First-principles data

At the HSE06 level, BaPt2Ge (space group P63/mmc, hexagonal) shows a ΔHf of -0.81 eV/atom.
According to r2SCAN, HfZrAg (space group P4/nmm) has an average volume per atom of 20.8 Å³/atom.
According to PBEsol, CuAlSeTe (space group R3m, rhombohedral) has a ΔHf of -0.33 eV/atom.
According to r2SCAN, Mg2Cu4SiGeS6Se2 (space group Cm) has an average volume per atom of 19.7 Å³/atom.
At the r2SCAN level, hexagonal perovskite cesium trichlorovanadate(II) shows a ΔHf of -1.98 eV/atom.
According to PBEsol, SrWF6 (space group Fm-3m, cubic) has a ρ of 3.877 g cm⁻³, a nearest-neighbor distance averaged over all atoms of 2.015 Å, an a of 8.708 Å and a mean distance between the tungsten site and the 6 closest atoms of 1.961 Å.
At the HSE06 level, AgC5N6H3 (space group P21/c) (+1.2% uniaxial strain along [001]) shows a theoretical Eg (direct) of 3.157 eV.
According to HSE06+D3(BJ), mercury(II) telluride (HgTe) (space group P-3m1, trigonal) has an average volume per atom of 31.8 Å³/atom. In experiments on HgTe (F-43m), the volume is 34.01 Å³/atom (diffraction).
At the r2SCAN+D3(BJ) level, C7H6IN3O4S2 (space group P1, triclinic) (remark: doubtful) shows a hole effective mass (harmonic mean over directions) of 4.050 m_0.
At the BEEF-vdW level, ZrTa2Fe3 (space group P4/mmm, tetragonal) (spin-polarized, FM) shows a ΔHf of -0.17 eV/atom.
According to PBEsol, AgSnSb (space group P3m1, trigonal) (remark: without LO-TO splitting) has a highest optical phonon frequency at Γ of 134 cm⁻¹.
At the r2SCAN level, Cr4BC (space group I422, tetragonal) (+0.8% (001) biaxial strain) shows an a of 5.070 Å, a lattice constant c of 4.234 Å, a ρ of 7.043 g cm⁻³, a nearest-neighbor distance averaged over all atoms of 2.148 Å, a shortest center-to-vertex distance in the Cr coordination polyhedron of 2.163 Å and a longest Cr–neighbour distance in the first coordination sphere of 2.717 Å.